Pb5SnSe6 (P-3m1), +3% uniaxial strain along [0001] by HSE06 hybrid DFT → average Poisson strain -0.972 %
TiFeCoIn (F-43m, no. 216) by PET-OMat-S (machine-learned potential) (remark: without LO-TO splitting) → ω<sub>max</sub>(Γ) 236 cm^-1
CsCuO (I4/mmm, no. 139) by CAM-B3LYP → elastic tensor component C<sub>33</sub> 44.18 GPa, elastic tensor component C<sub>44</sub> 5.32 GPa, Poisson's ratio (Hill) 0.347, v<sub>L</sub> (polycrystal) 2.846 km/s, v<sub>t</sub> (polycrystal) 1.377 km/s, Debye temperature (elastic) 156.7 K
CaZnBiSb (I4/mmm, no. 139) by HSE06 hybrid DFT → density of states within about 0.2 eV of the Fermi energy 0.079 states/eV per atom
Ga2Te5 (Cmc21), +1.6% uniaxial strain along [100], other dimensions held by r2SCANh → calculated E<sub>g</sub>^dir 1.378 eV; vs measured: Ga2Te5 (I4/m): smallest direct gap 1.36 eV (film, optical absorption corrected for scattering)
AuVO<sub>3</sub> (R-3, no. 148) by DFT (PBEsol) → electron effective mass m* 2.04 m_e
VTaCTe<sub>2</sub> (P3m1, no. 156), using the VTaCSe<sub>2</sub> cell parameters by r2SCAN+rVV10 → density of states within about 0.2 eV of the Fermi energy 0.340 states/eV per atom
ordered Sc<sub>0.5</sub>In<sub>0.5</sub>N (P3m1, no. 156) by WC (remark: doubtful: it includes the strain energy of another functional's geometry) → E<sub>f</sub> -1.13 eV/atom
GeIn4STe6 (P-3m1), -3% biaxial strain in the (0001) plane by HSE06 hybrid DFT → calculated bandgap energy 0.00 eV
FePtF<sub>6</sub> (R-3, no. 148) by SevenNet-l3i5 (machine-learned potential) → volume 13.5 Å^3/atom
lanthanum bromide (LaBr<sub>3</sub>) (R-3, no. 148), using the YBr<sub>3</sub> cell parameters by r2SCAN+D3(BJ) → elastic tensor component C<sub>13</sub> 9.15 GPa, elastic tensor component C<sub>33</sub> 24.47 GPa, elastic tensor component C<sub>44</sub> 5.94 GPa, Poisson's ratio (Hill) 0.376
Cu4ReTe3Se (Cm) by MACE-MPA-0 (machine-learned potential) → volume 22.5 Å^3/atom